hexagonal Ni2SrGe (P63/mmc) was studied in r²SCAN, where its smallest principal value of the plasma frequency tensor equals 1.66 eV, its plasma frequency maximized over polarization directions equals 6.37 eV, its root mean square Fermi velocity equals 6.09 10⁵ m/s, its ρ_0λ equals 11.0 10⁻¹⁶ Ω m², its best-axis resistivity scaling figure of merit ρ_0 × λ equals 7.7 10⁻¹⁶ Ω m² and its resistivity times electron mean free path along the axis where the product is largest equals 88.1 10⁻¹⁶ Ω m².
tetragonal double perovskite GaSr2SbO6 was studied in DD-r2SCANH with spin-orbit coupling, where its calculated electronic band gap equals 4.45 eV. In the lab, GaSr2SbO6 (I4/m) shows a band gap of 3.83 eV (B-site ordered tetragonal double perovskite, powder, 300 K, diffuse reflectance).
hexagonal ordered RbZnAs0.5P0.5 (P-6m2) was studied in r2SCAN+rVV10, where its magnetic moment equals 0.00 μB/atom.
trigonal Rb2OTe (P321) was studied in HSE06, where its calculated electronic band gap equals 3.16 eV.
Within r²SCAN, cubic AlPtLi2 (F-43m) is found to have a phonon-limited resistivity at 300 K along the most conductive direction (r2SCAN) of 7.23 μΩ cm.
Within HSE06, orthorhombic K2TaO6P (Pnma) is found to have a calculated direct gap E_g^dir of 5.02 eV.
Within PBEsol, rutile-type iridium dioxide is found to have a formation energy per atom of -0.88 eV per atom. In the lab, IrO2 (P42/mnm) shows a formation enthalpy of -242 kJ/mol, or -0.836 eV/atom (tetragonal).
trigonal caesium hexafluorogermanate (P-3m1) was studied in r²SCAN (remark: without LO-TO splitting), where its ω_max(Γ) equals 597 cm⁻¹. Measurements on Cs2GeF6 (Fm-3m) find a highest zone-centre phonon of 614 cm⁻¹ (powder, Raman).
Within r²SCAN, cubic ordered BaSn0.75Si0.25O3 (Im-3m) is found to have a formation energy per atom of -2.53 eV per atom.
tetragonal Ni4HfAs2 (P42/mnm) was studied in r2SCAN+rVV10, where its largest principal plasma frequency equals 3.95 eV and its ratio of the highest to the intermediate plasma energy ħω_p equals 1.3.
hexagonal Ba3BO3P (P63/mmc) was studied in r²SCAN, where its theoretical density equals 4.65 g cm⁻³, its E_compound − E_competing phases equals -34 meV/atom and its E_coh equals 5.53 eV per atom.
Within derived from perturbation theory for the dielectric response (r2SCAN), tetragonal PdP4S5 (P42/mnm) is found to have a maximum principal refractive index n_max of 2.68 and a mean Born dynamical charge on Pd of -2.79 e.
tetragonal OsLaSi3 (I4mm) was studied in r²SCAN, where its formation energy per atom equals -0.67 eV per atom.
tetragonal BaSb8 (P4/mmm) was studied in r2SCAN+rVV10, where its spectral bandwidth of optical hyperbolicity equals 0.09 eV, its metric chroma (C*) equals 2, its CIELAB L* equals 92, its a* equals -1, its b* value equals -2 and its lowest plasma energy E_p over electric-field directions equals 2.69 eV.
rhombohedral InKS2 (R-3m) was studied in HSE06, where its calculated electronic band gap equals 2.94 eV.
Within linear response in PBEsol, rhombohedral Y4GeS3 (R-3m) is found to have a λ_ep of 0.33.
tetragonal LiKTe (P4/nmm) was studied in r2SCAN+rVV10, where its volume equals 29.4 Å³/atom. In experiments on it, the volume is 30.12 Å³/atom (diffraction).
Within r²SCAN, CaNiO3 (R-3c) is found to have a formation energy per atom of -1.81 eV per atom.
orthorhombic SbAsO3 (Pbca) was studied in r2SCAN, on the structure from HSE06+D3, where its ion-clamped dielectric constant from the r2SCAN meta-GGA equals 4.28.
rhombohedral cesium lead trifluoride was studied in r2SCAN with spin-orbit coupling, where its electronic band gap E_g at the r²SCAN+SOC level equals 3.13 eV.
Zn3Se2Br2 (P-4m2) was studied in r2SCAN+rVV10, averaged at 300 K, where its direction-averaged hole mass equals 0.97 m_0.
monoclinic mercury(I) tungstate (C2/c) was studied in r2SCAN+rVV10, where its electron effective mass for density of states calculations equals 1.01 m_0, its m*_e along the lightest axis equals 0.28 m_0, its electron effective mass in the heaviest direction equals 1.22 m_0, its splitting between the lowest and next conduction bands at the conduction band minimum equals 0.58 eV, its hole DOS mass equals 1.15 m_0 and its minimum eigenvalue of the hole effective-mass tensor equals 0.55 m_0.
Within r2SCAN+rVV10, Reuss's bound at 300 K, rock-salt LaSe (Fm-3m) is found to have a B_R (300 K, r2SCAN) of 72.5 GPa. In the lab, it shows a bulk modulus of 74 GPa.
KWO2N (Pma2) was studied in HSE06, where its calculated electronic band gap equals 0.00 eV.